{"compound": "TiOBr (titanium oxybromide)", "space_group": "Pmmn, No. 59", "method": "DFT (LDA)", "mean atomic volume [Å^3/atom]": 16.9, "experimental value": "volume = 18.77 Å³/atom (diffraction)"}
{"compound": "CoNiTi₂O₆ (cobalt nickel titanium oxide)", "space_group": "R3, No. 146", "method": "DFT-PBEsol", "remark": "not the ground state", "mean atomic volume [Å^3/atom]": 9.9}
{"compound": "NbSnS₄ (niobium tin sulfide)", "space_group": "C2/m, No. 12", "method": "PBE+D3(BJ)", "mean atomic volume [Å^3/atom]": 21.0}
{"compound": "LiCaN (lithium calcium nitride)", "space_group": "Pnma, No. 62", "method": "DFT-PBEsol", "mean atomic volume [Å^3/atom]": 13.9}